rhombohedral InGaSSe (#160), +0.8% biaxial strain in the (0001) plane by r2SCAN+rVV10 => calculated minimum direct band gap 0.980 eV
spinel cobalt(II) chromite (#227) by optB88-vdW => calculated bandgap energy 0.51 eV; vs experiment: band gap 2.5 eV (single crystal, 10 K, optical conductivity onset from reflectivity)
ZrGa (Pnma) by PBEsol => volume per atom 18.8 Å³ per atom; vs experiment: ZrGa (I41/amd): volume 19.20 Å³/atom (diffraction)
CuAl (P4/mmm) by PBE => lowest optical-branch frequency at the BZ center (negative for an imaginary mode) 232.0 1/cm
monoclinic Co3Cu5 (#10) by EAM (force field) => B_0 133 GPa
B2 HfCo by PBEsol (remark: not the ground state; without LO-TO splitting) => maximum zone-center phonon frequency (no LO-TO splitting) 172 1/cm
Ge2C (P3m1), at 4 GPa by PBEsol => density of states within about 0.4 eV of the Fermi energy 0.147 states/eV per atom
tetragonal Sr2SbNbO6 (#123) by HSE06 => calculated bandgap energy 0.00 eV